First-principles data

When ZrMnRh₂ (space group No. 123) is calculated with SevenNet-l3i5 (machine-learned potential), the cell volume per atom is 15.9 Å³ per atom. When NaCuMnSe₂ (space group No. 8) (-0.8% biaxial strain in the (001) plane) is calculated with MACE-MPA-0 (machine-learned potential), the cell volume per atom is 21.2 Å³ per atom. We ran rVV10 on C12H14N4O6Zn (space group P-1) and found that its cell volume per atom is 9.4 Å³ per atom. Experiment gives it a volume of 9.92 Å³/atom (293 K, diffraction). We ran LAK on Cs₂Ca₂PAs (space group No. 99) and found that its cell volume per atom is 36.5 Å³ per atom. When MgWS4 (space group P2/c) is calculated with DFT (r2SCAN), the cell volume per atom is 20.4 Å³ per atom. When TiMo₃ (space group No. 225) is calculated with EAM (force field), the cell volume per atom is 16.0 Å³ per atom. We ran DFT-LDA on rutile MgF2 (space group P42/mnm) and found that its cell volume per atom is 10.7 Å³ per atom. Experimentally, it has a volume of 10.88 Å³/atom (diffraction). When β-zirconium monosilicide is calculated with HISS, the cell volume per atom is 17.3 Å³ per atom. When it is measured, the volume is 17.49 Å³/atom (diffraction).